Computed values

ZnHgI4 (P-4m2), -2.4% uniaxial strain along [100]; HSE06@PBE; calculated direct gap E_g,dir: 2.456 eV
Ni1 Pt1 Te2 (R3m); PBEsol; DOS near E_F (about ±0.2 eV): 0.501 states/eV per atom; avg. Fermi velocity v_F: 6.984 10⁵ m/s
ordered Hf0.25Ti0.75O2 (C2/m), (100) in-plane biaxial strain of -1%; PBEsol (remark: doubtful); effective mass of electrons: 0.90 m0
HfTiZr2S8 (C222), -1.5% biaxial strain in the (100) plane; PET-OMat-S (machine-learned potential); strain energy E_s: 2.272 meV atom⁻¹; average in-plane normal stress (+ tensile, − compressive): -1.032 GPa
Hf1 N3 Ti2 (P21/m); SevenNet-l3i5 (machine-learned potential); E_form: -1.76 eV/atom
ordered GaP0.4As0.4Sb0.2 (Cm), (001) in-plane biaxial strain of -1%; PET-OMAD-S+D3(BJ) (machine-learned potential); average volume per atom: 21.6 Å³ per atom
AgCuAu2 (P4/mmm), on the lattice of AgCuZn2; PBE; DOS near E_F (about ±0.2 eV): 0.269 states/eV per atom; avg. Fermi velocity v_F: 11.87 10⁵ m/s
InGaSb2 (P3m1); PBE; wavenumber of the lowest-lying optical phonon at the Brillouin zone centre (negative if imaginary): 32.94 1/cm
Al1 Ga1 O3 (Cm), (001) in-plane biaxial strain of -0.75%; PBEsol; average volume per atom: 9.9 Å³ per atom
Cu1 In1 O8 W2 (C2/c); PET-OMAD-S (machine-learned potential); average volume per atom: 11.5 Å³ per atom; vs observed: volume = 11.68 Å³/atom (diffraction)
O2 Ru1 (P42/mnm), +2.4% equibiaxial strain in (001), other strain components zero; GFN1-xTB (tight binding); strain energy E_s: 14.95 meV atom⁻¹; average in-plane normal stress (+ tensile, − compressive): 8.017 GPa
ordered In0.5Ga0.5N (F-43m); GFN1-xTB (tight binding); average volume per atom: 15.0 Å³ per atom
Bi2 F2 Nb1 Sb1 (P-6m2); MS2 (remark: doubtful: it includes the strain energy of another functional's geometry); E_form: -0.65 eV/atom
Bi4 O12 Ti3 (C2/m); PBE; average volume per atom: 13.4 Å³ per atom; vs observed: Bi4 O12 Ti3 (Fmmm): volume = 12.97 Å³/atom (diffraction)
Mn1 Sn2 (I4/mcm), -0.5% axial strain in the [100] direction; PBE; average volume per atom: 19.7 Å³ per atom; vs observed: unstrained Mn1 Sn2 (I4/mcm): volume = 19.94 Å³/atom (157 K, diffraction)
Cu1 F4 Tl1 (R-3m); vdW-DF-cx; E_form: -1.61 eV/atom